O3-NaCoO2 (#166) by GGA-PBE (remark: without LO-TO splitting) -> top optical phonon 557 cm⁻¹ [lab value: highest zone-centre phonon = 586.4 cm⁻¹ (alpha, three-layer hexagonal cell, powder, 300 K, Raman)]
ordered SrHf0.5Ti0.5O3 (#25), -1.2% biaxial strain parallel to (001) by GGA-PBEsol (remark: doubtful) -> hole mass (harmonic mean over directions) 1.305 m_e
platinum germanide PtGe (#166), constrained to the SnGe lattice by rev-vdW-DF2 -> computed band gap 0.00 eV [lab value: unstrained PtGe (phase not stated): band gap = 0 eV (a metal, no gap)]
cuprite Cu2O, +1.5% axial strain in the [110] direction by GGA-PBE -> volume 13.6 Å³ per atom [lab value: unstrained Cu2O (Pn-3m): volume = 12.96 Å³/atom (diffraction)]
lanthanum niobium oxide La3NbO7 (#63), -4.5% axial strain in the [100] direction by PBE0@PBE -> computed smallest direct gap 5.551 eV
Pt1 Se2 Te2 Ti1 (#164), pressurized to 2 GPa by HSE06 -> largest spin moment on one atom 0.257 μB
ordered MoS1.25Se0.75 (#156), +1.2% biaxial strain parallel to (0001) by optB88-vdW -> computed band gap 0.25 eV
Cd3 Mg3 Se1 Te5 (#156), +2.4% biaxial strain parallel to (10-10) by GGA-PBEsol -> hole mass (harmonic mean over directions) 0.268 m_e, energy relative to the unstrained cell 6.397 meV/atom, mean in-plane stress, positive in tension 1.359 GPa
ordered In0.5Ga0.5S, 2D sheet, uniaxially strained by -0.5% along a shortest lattice vector by PBE0@PBE -> computed smallest direct gap 3.542 eV
ordered W0.25Mo0.75N (#164), -2% axial strain in the [1-100] direction by PET-MAD-S 1.6 (machine-learned potential) -> volume 9.9 Å³ per atom
tin magnesium oxide SnMgO2 (#99) by LDA -> energy of formation -1.82 eV per atom
FeCoB (Fmmm), +1.6% biaxial strain in the (100) plane, other dimensions held by GGA-PBEsol -> density of states within about 0.2 eV of the Fermi level 0.786 states/eV per atom, spin polarisation near the Fermi level -17.95 %, largest spin moment on one atom 1.860 μB, mean in-plane stress, positive in tension 9.964 GPa